Simulation summary

PET-OMat-S (machine-learned potential) predicts that tetragonal ZnLiCo4Ge2 [P4/mmm] has a cell volume per atom of 11.7 Å³ per atom.

PBEsol gives monoclinic Sb2CuCS2 [Cm] a cell volume per atom of 18.3 Å³ per atom.

PBEsol predicts that tetragonal Al5Pd4Co [P4/mmm] has a cell volume per atom of 13.5 Å³ per atom.

r2SCAN gives orthorhombic PdHfSi2 [Pmc21] a cell volume per atom of 16.2 Å³ per atom.

HSE06 predicts that tetragonal Pt4Fe [I4/m] has a cell volume per atom of 14.9 Å³ per atom.

PBEsol gives tetragonal Pb5S3Se2 [I4/mmm] a cell volume per atom of 26.8 Å³ per atom.

PET-OMat-S (machine-learned potential) gives rhombohedral Fe9Zr2Hf [R-3m] a cell volume per atom of 13.7 Å³ per atom.

r2SCAN+D3(BJ) gives orthorhombic SnSSe [Pccm] a cell volume per atom of 31.1 Å³ per atom.

r2SCAN predicts that triclinic Ba4SiBr4 [P-1] has a cell volume per atom of 43.9 Å³ per atom.

PBEsol predicts that orthorhombic In2PtCu3Ce4 [Amm2] has a cell volume per atom of 21.6 Å³ per atom.

HSE06 predicts that cubic BaKSb [F-43m] has a cell volume per atom of 46.7 Å³ per atom.

MACE-MPA-0 (machine-learned potential) gives monoclinic Pb2SrTe2Se [C2/m] a cell volume per atom of 34.5 Å³ per atom.

rVV10 predicts that monoclinic W2S3Te [C2/m] has a cell volume per atom of 20.5 Å³ per atom.

PET-MAD-S 1.6 (machine-learned potential) predicts that hexagonal Ga3Hg2Ba [P6/mmm] has a cell volume per atom of 24.6 Å³ per atom.

PET-OMat-S (machine-learned potential) predicts that hexagonal Ni3ErSi2 [P6/mmm] has a cell volume per atom of 13.8 Å³ per atom.

PET-MAD-S 1.6 (machine-learned potential) predicts that tetragonal BiSr4Li4Sb3 [I4mm] has a cell volume per atom of 28.1 Å³ per atom.

Stillinger-Weber (force field) gives tetragonal Cd4HgSTe4 [I-4] a cell volume per atom of 31.9 Å³ per atom.

r2SCAN+SOC predicts that orthorhombic SnGaAg2Sr [Imm2] has a cell volume per atom of 23.5 Å³ per atom.

When Li2CO3 (C2/c) is measured, the volume is 9.74 Å³/atom (diffraction). SevenNet-l3i5+D3(BJ) (machine-learned potential) gives hexagonal Li2CO3 [P63/mmc] a cell volume per atom of 9.5 Å³ per atom.

PBEsol predicts that Pu2Rh2In [P4/mbm] has a cell volume per atom of 20.2 Å³ per atom.

PET-MAD-S 1.6 (machine-learned potential) gives Al3InN4 [Amm2] a cell volume per atom of 12.1 Å³ per atom.

HISS predicts that orthorhombic Zr3PAs [Cmcm] has a cell volume per atom of 19.9 Å³ per atom.

r2SCAN gives monoclinic Ca5N2S2 [C2/m] a cell volume per atom of 20.6 Å³ per atom.

PBEsol predicts that trigonal AlInBP3 [P3m1] has a cell volume per atom of 18.9 Å³ per atom.

SevenNet-0 (machine-learned potential) predicts that orthorhombic HgCu2GeTe4 [Fmm2] has a cell volume per atom of 29.6 Å³ per atom.

r2SCAN predicts that monoclinic Sn3SiSe5O3 [C2] has a cell volume per atom of 23.8 Å³ per atom.

HSE06 predicts that orthorhombic SnInAl2Cu2Sc2 [Cmmm] has a cell volume per atom of 18.1 Å³ per atom.

r2SCAN gives cubic AlCoVTi [F-43m] a cell volume per atom of 13.6 Å³ per atom.

r2SCAN gives Ni3PdAu2Zn2 [Fmmm] a cell volume per atom of 13.5 Å³ per atom.

HSE06 gives orthorhombic GaSnInTe3 [Fmm2] a cell volume per atom of 29.2 Å³ per atom.

HSE06 gives triclinic VCsSSe2 [P-1] a cell volume per atom of 30.7 Å³ per atom.

HSE06 predicts that orthorhombic GaY3S6 [Cmc21] has a cell volume per atom of 22.8 Å³ per atom.